Simulation summary

Q: What does r2SCAN give for YPO4 [P21/c] (remark: without LO-TO splitting)?
A: The maximum zone-center phonon frequency (no LO-TO splitting) is 1108 1/cm.
Experiment gives YPO4 (I41/amd) a highest zone-centre phonon of 1058 cm⁻¹ (Raman).

Q: What does r2SCAN+U give for FePdPt$_{2}$O$_{6}$ [Cmmm]?
A: The RMS atomic displacement (Pt, a axis, 298 K) is 0.048 Å, the rms displacement of Pt along the b axis at 298 K is 0.052 Å, the square root of the c-axis mean-square displacement (MSD) of Pt at 298 K is 0.049 Å, the RMS atomic displacement (O, a axis, 298 K) is 0.067 Å, the rms displacement of O along the b axis at 298 K is 0.067 Å and the square root of the c-axis mean-square displacement (MSD) of O at 298 K is 0.070 Å.

Q: What does r2SCAN give for In$_{2}$S$_{3}$ [R$\bar{3}$]?
A: The In-projected ⟨ω$_{ph}$⟩ is 114 1/cm and the S-projected ⟨ω$_{ph}$⟩ is 231 1/cm.

Q: What does r2SCAN give for LiBaZr$_{2}$F$_{11}$ [I4/m]?
A: The ω$_{LO}$,max is 619 1/cm.